{"formula": "layered perovskite Li2O7SrTa2", "sg": "No. 63", "xc": "QSGW with the vertex", "quasiparticle band gap from QSGW including vertex corrections [eV]": 5.38, "vertex-corrected QSGW direct band gap [eV]": 5.38, "measured": "optical gap = 3.9 eV (roughly, at an unstated temperature, by diffuse reflectance, on a powder)"}
{"formula": "AgO2Sr", "sg": "No. 12", "xc": "QSGW with the vertex", "quasiparticle band gap from QSGW including vertex corrections [eV]": 2.11, "vertex-corrected QSGW direct band gap [eV]": 2.19}